DFT results

TlGeBrF2 [P21/m] / an optimally tuned hybrid (PBE-based, with a spin-orbit correction) / calculated lowest direct band gap minus fundamental band gap from the optimally tuned hybrid: 0.13 eV
O3PbPt [Fd-3m] / r²SCAN / crystal density: 10.86 g/cm3 / energy above the lowest-energy combination of other phases: 92 meV per atom / cohesive energy: 4.23 eV atom⁻¹ / electronic DOS g(E_F): 0.50 per eV per atom
LiP3S2 [P21/m] / LDA / attenuation length at a wavelength of 30.4 nm from time-dependent DFT: 328.2 nm / attenuation length at a wavelength of 58.4 nm from time-dependent DFT: 24.6 nm / 30.4 nm reflectivity calculated with time-dependent DFT: 0.19 % / 58.4 nm reflectivity calculated with time-dependent DFT: 8.6 % / ratio of the absorption depth at 30.4 nm to that at 58.4 nm: 13.3
MgWO4 [I41/a] / r²SCAN / net magnetization: 0.00 μB per atom
La6ThY [P3m1] / isotropic Eliashberg theory in PBEsol / isotropic Eliashberg T_c: 8.5 K
zincblende silver chloride / r²SCAN+rVV10 / volume per atom: 26.2 Å³ per atom [lab value: AgCl (Fm-3m): volume = 21.33 Å³/atom (diffraction)]
rosiaite-type lead metaantimonate / r²SCAN+rVV10 / volume per atom: 14.5 Å³ per atom [lab value: volume = 14.49 Å³/atom (diffraction)]
Mg3CuIn2 [P4/mmm] / r²SCAN / volume per atom: 20.2 Å³ per atom
Hg5Al [P63/mmc] / r²SCAN / crystal density: 11.61 g/cm3 / cohesive energy: 0.90 eV atom⁻¹ / electronic DOS g(E_F): 0.429 per eV per atom
NaSbSe2 [Pc] / G0W0 from r²SCAN (with r²SCAN's spin-orbit coupling added) / calculated lowest direct G₀W₀ quasiparticle gap including SOC: 1.16 eV / calculated E_g,dir − E_g (G0W0+SOC): 0.00 eV
BaH2O4 [Pccn] / r²SCAN (remark: without LO-TO splitting) / top zone-centre optical mode: 2658 cm⁻¹
magnesium hydride [C2/m] / HSE / volume per atom: 14.4 Å³ per atom [lab value: MgH2 (P42/mnm): volume = 10.27 Å³/atom (diffraction)]